- Ta2O5 [Pmmn], (010) surface, 19.5 Å film: DFT (LDA) electron affinity χ 5.04 eV; vs measured: Ta2O5 (phase not stated): electron affinity 3.3 eV
- zinc-blende BP [F-43m], (110) surface, 6.4 Å film: HSE06@PBE electron affinity χ 4.78 eV
- tetragonal LaOBiS2, 2D slab, 1-layer: HSE06@PBE electron affinity χ 4.13 eV
- Na3In2CoO6 [C2/m], (010) surface, 9.4 Å film: DFT (LDA) electron affinity χ 3.58 eV
- monoclinic BaGa2As2 [P2_1/c, no. 14], (010) surface, t_film = 9.9 Å: DFT-PBEsol electron affinity χ 2.73 eV
- zincblende gallium phosphide [F-43m, no. 216], (110) surface, t_film = 3.8 Å: DFT-PBEsol electron affinity χ 3.81 eV; vs measured: electron affinity 3.74 eV ((110) face, photoemission ionisation energy less the band gap)
- monoclinic BiSbSTe2 [Pm, no. 6], (010) surface, t_film = 14.7 Å: DFT-r2SCAN electron affinity χ 4.30 eV
- carbon (C), substitutional fluorine (F_C) in a sheet, site fraction 1/32: DFT-PBE electron affinity χ 3.82 eV
- trigonal ordered Ga0.5Al0.5As [P3m1, no. 156], (11-20) surface, t_film = 12.0 Å: r2SCAN+D4 electron affinity χ 3.93 eV
- monoclinic Y2GaAlN4 [Cm, no. 8], (010) surface, t_film = 8.7 Å: DFT-PBEsol electron affinity χ 2.16 eV
- rhombohedral Cd3HgSeTe3 [R3m, no. 160], (11-20) surface, t_film = 9.1 Å: DFT-PBE electron affinity χ 3.78 eV
- α-molybdenum ditelluride, 2D slab, 2 monolayers: optB88-vdW electron affinity χ 4.01 eV; vs measured: MoTe2 (P63/mmc): electron affinity 4.14 eV (film, 5.6 nm, UPS valence edge combined with the Tauc gap)
- Si [C2/m], (001) surface, 17.3 Å film, hydrogen-capped: vdW-DF-C09 electron affinity χ 4.18 eV
- CuBiOTe [P4/nmm], (100) surface, 8.0 Å film: DFT-PBEsol electron affinity χ 3.72 eV
- α-quartz silica, (0001) surface, t_film = 7.4 Å: PBE0@PBE electron affinity χ 4.05 eV; vs measured: SiO2 (amorphous): electron affinity 0.9 eV (300 K, approximate)
- 3R-WS2 [R3m], sheet, 2 layers: PBE0 (remark: doubtful) electron affinity χ 3.33 eV
- trigonal ordered Hg0.5Zn0.5S [P3m1, no. 156], (11-20) surface, t_film = 5.9 Å: DFT-PBEsol electron affinity χ 4.16 eV
- chromium tribromide (CrBr3), 2D slab: DFT-r2SCAN electron affinity χ 4.94 eV
- ordered In0.5Ga0.5N, thin film exposing the (11-20) face, ~8 Å thick, indexed on the ordered crystal's axes: DFT-PBEsol electron affinity χ 4.70 eV
- Pt4SeS5Te2, sheet: DFT (LDA) (remark: doubtful) electron affinity χ 5.19 eV
- H2ZnO2 [P-3m1], sheet, 2 layers: PBEsol+D3(BJ)+U electron affinity χ 1.34 eV
- AlGaMgO4 [R3m], (11-20) surface, 7.9 Å film: SCAN electron affinity χ 3.25 eV
- Ge4SSeTe2 [P21/m], sheet, 2 layers: DFT (LDA) electron affinity χ 4.08 eV
- tetragonal Sr2ZrTiO6 [I4/m, no. 87], (100) surface, t_film = 5.6 Å: DFT-PBE electron affinity χ 1.68 eV